crystal & symmetry & system & method & result & experiment \\
\hline
AlGeSe$_{3}$ & P$\bar{3}$1m & - & HSE & computed least direct gap 2.54 eV & - \\
AgMg2AlTe4 & I-42m & - & r²SCAN+rVV10 & density 4.53 g/cm³; energy above competing phases 6 meV/atom; cohesive energy 3.28 eV/atom & - \\
Ca$_{2}$TaMoO$_{6}$ & P2$_{1}$/m & - & r²SCAN with independent particles and HSE06's gap & spread of the onset of absorption between polarisations 0.03 eV; electronic permittivity by independent particles 5.93; limiting solar efficiency of a film 30 nm thick 11.6 %; absorption coefficient at 589 nm 0.00 per μm & - \\
Li$_{6}$Ir$_{2}$Zn & R$\bar{3}$m & - & r²SCAN & density 6.80 g/cm³; energy above competing phases 52 meV/atom; cohesive energy 2.97 eV/atom; states at Fermi level 0.29 per eV per atom & - \\
PuGe$_{3}$ & Pm$\bar{3}$m & - & GGA-PBEsol & largest spin polarisation along any direction of a current that phonons alone scatter 0.00 %; size of the mean spin polarisation of a current that phonons alone scatter 0.00 %; phonon-limited resistivity at 300 K along the best direction 58.72 μΩ cm & - \\
CaNi5Si2 & I4/mmm & - & r²SCAN & density 6.54 g/cm³; energy above competing phases 228 meV/atom; cohesive energy 4.59 eV/atom; states at Fermi level 0.31 per eV per atom & - \\
ordered PbZr$_{0.4}$Ti$_{0.6}$O$_{3}$ & Cmm2 & - & r²SCAN & volume 13.6 Å³/atom & - \\
Sc$_{5}$O$_{6}$ & C2/m & spin-orbit: if heavy & anisotropic Eliashberg theory in r²SCAN & superconducting temperature by anisotropic Eliashberg theory in r2SCAN, with any correction for spin-orbit coupling 0.6 K & - \\
ordered Sn$_{0.5}$Ge$_{0.5}$Se & Pm & - & r²SCAN+rVV10 & free path beyond which half of the heat is carried at 300 K by the Boltzmann equation in r2SCAN 5.3 nm; share of the heat-carrying phonons' scattering that is by four-phonon collisions at 300 K by the Boltzmann equation in r2SCAN 9.4 % & - \\
chalcopyrite copper aluminium disulphide & I$\bar{4}$2d & (1 0 2) facet & r²SCAN & surface energy 0.71 J/m2 & - \\
ordered Hf$_{0.5}$Zr$_{1.5}$N & Amm2 & - & r²SCAN & density 8.33 g/cm³; energy above competing phases 3 meV/atom; cohesive energy 6.87 eV/atom; states at Fermi level 0.42 per eV per atom & - \\
Nb$_{4}$Cr$_{2}$Si$_{5}$ & Ibam & (0 0 1) facet, spin polarization neglected & GGA-PBEsol & work function 4.19 eV & - \\
chalcopyrite copper thiogallate & I$\bar{4}$2d & temperature: 300 & HSE & lattice thermal conductivity along c at 300 K by the Boltzmann equation in HSE06 10.18 W/(m K) & thermal conductivity 9.3 W/(m K) (295 K) \\
RbV4O10 & C2/m & - & r²SCAN, from the optical spectrum & plasma energy of the free electrons 0.87 eV & - \\
Sr3GaN3 & P63/m & - & r²SCAN+rVV10 & volume 18.9 Å³/atom & volume 19.25 Å³/atom (235 K, diffraction) \\
Mg$_{2}$CdTe$_{3}$ & Cc & - & HSEsol & net moment 0.00 μB/atom & - \\